Simulation summary

In the lab, As2O3 (P21/c) shows a highest zone-centre phonon of 814 cm⁻¹ (Raman). According to CHGNet 0.3.0+D3(BJ) (machine-learned potential), arsenolite (As2O3) (space group No. 227) (remark: without LO-TO splitting) has a highest phonon wavenumber at q = 0 (without LO–TO splitting) of 575 cm⁻¹.
According to PBEsol, chalcopyrite ZnSiAs2 ((100) plane strained biaxially by -1%) has a hole effective mass (harmonic mean over directions) of 0.148 mₑ and an energy difference ΔE with respect to the unstrained lattice of 2.025 meV per atom.